DFT results

Ga4PAs3 (space group Amm2), neutral P interstitial, 32-atom cell / DFT-PBEsol / maximum host-atom displacement 0.895 Å
(11$\bar{2}$0)-oriented rhombohedral ZnMgO$_{2}$ surface (space group R3m), thickness t = 9.7 Å / GLLB-SC / theoretical minimum direct band gap 4.457 eV [experiment: ZnMgO2 (alloy, P63mc): band gap = 4.5 eV (film)]
rhombohedral CdCl$_{2}$ (space group R$\bar{3}$m), sheet, 2-layer slab / DFT (LDA) / theoretical energy gap 3.4 eV [experiment: bulk CdCl2 (R-3m): band gap = 6.4 eV (single crystal, near-normal-incidence reflectance)]
cubic Al$_{4}$SbAs$_{3}$ (space group P$\bar{4}$3m) / HSE06@PBE / theoretical energy gap 1.4 eV
monoclinic WP$_{2}$, arsenic incorporated on the phosphorus sublattice (8-fold site), sublattice concentration 1/24 / DFT-PBEsol / average DOS within approximately ±0.4 eV of the Fermi level 0.304 states/eV per atom
TiZnGa2 (space group P4/mmm), Mg substituting for Zn, 1 in 8 / DFT-PBE / unit-cell edge length a 3.985 Å / cell parameter along the c axis 3.886 Å / ⟨d$_{NN}$⟩ (dopant site, 12-fold coordination) 2.823 Å / per-atom volume change ΔV/V$_{0}$ 0.950 %
(0001)-oriented rhombohedral Ga$_{2}$Li$_{3}$ surface (space group R$\bar{3}$m), thickness t = 18.4 Å / revPBE / average DOS within approximately ±0.2 eV of the Fermi level 0.354 states/eV per atom
NbWTe₄, 2D sheet / DFT-PBE / work function Φ 4.9 eV
(111)-oriented L12-ordered PtFe$_{3}$ surface, thickness t = 4.3 Å / DFT-PBE / surface energy γ 1.9 J/m^2
tetragonal CuAgNi$_{4}$Sb$_{2}$ (space group P4/mmm) / DFT (LDA) / theoretical energy gap 0.0 eV
(10$\bar{1}$0)-oriented hexagonal WN surface (space group P6$_{3}$mc), thickness t = 10.0 Å / PW91 / work function Φ 4.8 eV [experiment: WN (phase not stated): work function = 5 eV (capacitor top electrode material)]
triclinic Hg$_{10}$Ag$_{2}$Cd$_{3}$Te$_{15}$ (space group P1), dopants on mutually distant sites / DFT-r2SCAN / shortest Ag···Ag pair distance d$_{min}$ 7.983 Å
cubic WNiPbSrO$_{6}$ (space group F$\bar{4}$3m) / DFT-r2SCAN / maximum atom-resolved spin moment 1.694 μ_B
(010)-oriented monoclinic TiHfO$_{4}$ surface (space group Pc), thickness t = 4.9 Å / DFT (LDA) / electron affinity 4.6 eV
TiPd2Ag (space group Pmmn) / DFT-PBE (remark: without LO-TO splitting) / highest optical phonon frequency at Γ 216 cm⁻¹
(11$\bar{2}$0)-oriented rhombohedral HgCdSSe surface (space group R3m), thickness t = 6.4 Å / HSE03 / electron affinity 4.2 eV
(11$\bar{2}$0)-oriented hexagonal NbZrN$_{2}$ surface (space group P$\bar{6}$m2), thickness t = 7.7 Å / r²SCAN+rVV10 (remark: doubtful: it includes the strain energy of another functional's geometry) / surface energy γ 2.8 J/m^2
YNbO4 (space group P21), neutral O vacancy (next to 2 Nb, 3 O and 2 Y), 24-atom cell / HSE06@PBE / theoretical max. energy gap near E$_{F}$ 3.220 eV / theoretical HOMO-LUMO gap 1.011 eV [experiment: undoped YNbO4 (monoclinic fergusonite, C2/c): band gap = 4.55 eV (powder, UV-vis diffuse reflectance)]
hcp Ru (space group P63/mmc), (10-10) surface, 7.1 Å film / DFT-PBEsol / work function Φ 4.7 eV [experiment: work function = 4.6 eV (single crystal, (10-10) face, recommended from several methods)]
hexagonal TiNbS$_{4}$ (space group P$\bar{6}$m2) / r²SCAN+D3(BJ) / unit-cell edge length a 3.332 Å / cell parameter along the c axis 12.09 Å
monoclinic Al$_{5}$YN$_{6}$ (space group C2/m) / DFT-r2SCAN / density 4.552 g/cm3 / average nearest-neighbor distance 2.033 Å / unit-cell edge length a 15.48 Å / length of lattice vector b 2.973 Å / cell parameter along the c axis 5.177 Å / lattice parameter β (conventional cell) 109.5 deg
calcite-type LuBO$_{3}$, chlorine incorporated on the oxygen sublattice, 5.56% Cl-doped / DFT-PBEsol (remark: doubtful: the cell's symmetry or starting geometry may have kept it from a lower structure) / maximum atom-resolved spin moment 0.247 μ_B
(11$\bar{2}$0)-oriented rhombohedral AuPd surface (space group R$\bar{3}$m), thickness t = 10.1 Å / DFT-PBE / work function Φ 5.1 eV
1T-HfS2 (space group P-3m1), sheet, 3 layers / optB88-vdW / VBM depth below vacuum 6.7 eV